First-principles data

| formula | space group | case | functional | remark | volume per atom [Å³ per atom] | lab value |
|---|---|---|---|---|---|---|
| AsNbS | Immm | - | DFT-LDA | - | 16.8 | - |
| ZnRh2Pt | I4/mmm | - | r²SCAN | - | 14.0 | - |
| ordered Ti2P0.5As0.5Bi | P2/m | - | PET-OMat-S (machine-learned potential) | - | 19.8 | - |
| HgZnSSe | P3m1 | - | PET-MAD-S 1.6+D3(BJ) (machine-learned potential) | - | 23.9 | - |
| inverse Heusler FeGaMn2 | F-43m | - | HSE12 | doubtful | 15.6 | - |
| F2OSe | P21/m | at p = 3 GPa | r2SCAN+D3(BJ) | - | 13.6 | F2OSe (Pca21) at ambient pressure: volume = 16.44 Å³/atom (diffraction) |
| AlI4Li | I-4 | -1.5% (100) biaxial strain | GGA-PBEsol | - | 38.5 | - |
| As2CsCu3K2 | R-3m | at p = 4 GPa | B3LYP | - | 24.8 | - |
| C5Si2TiV2 | P3m1 | - | r2SCAN+SOC | - | 11.3 | - |
| Al2InN3 | P3m1 | - | r²SCAN | - | 12.1 | - |
| In3AlAs3Sb | R3m | - | MS0 | - | 28.7 | - |
| MgNi2Y2 | Immm | at p = 1.5 GPa | rMS-RPBEl | - | 19.8 | - |
| rhombohedral MoS2 | - | - | DFT-LDA | - | 16.9 | volume = 17.61 Å³/atom (diffraction) |
| Na2BiInTe4 | P2/m | - | DFT-LDA | - | 30.0 | - |
| Al7P4Sb3 | R3m | - | SevenNet-0 (machine-learned potential) | - | 24.2 | - |
| AgCuSc2Se4 | Cm | at p = 3 GPa | DFT-LDA | - | 19.7 | - |
| layered LiCoO2 | R-3m | - | PET-MAD-S 1.6+D3(BJ) (machine-learned potential) | - | 7.9 | volume = 8.04 Å³/atom (298 K, diffraction) |
| Li2PbSe3Sn | Cm | - | DFT-LDA | - | 22.8 | - |
| CdPb2SSe2 | Imm2 | - | r²SCAN | - | 26.3 | - |
| B2Ni2Zr | I4/mmm | - | GGA-PBEsol | - | 10.1 | - |
| Au2AgCuIn2 | C2 | - | MACE-MPA-0 (machine-learned potential) | - | 19.2 | - |
| P2V | C2/m | under uniaxial strain of -1.6% in the [001] direction | r2SCAN+D3(BJ) | - | 13.2 | - |
| half-Heusler MgPtSb | F-43m | - | vdW-DF-cx | - | 20.8 | - |
| ordered Cd0.5Zn0.5S0.25Te0.75 | Pm | - | r²SCAN | doubtful: two programs disagree under PBEsol | 29.3 | - |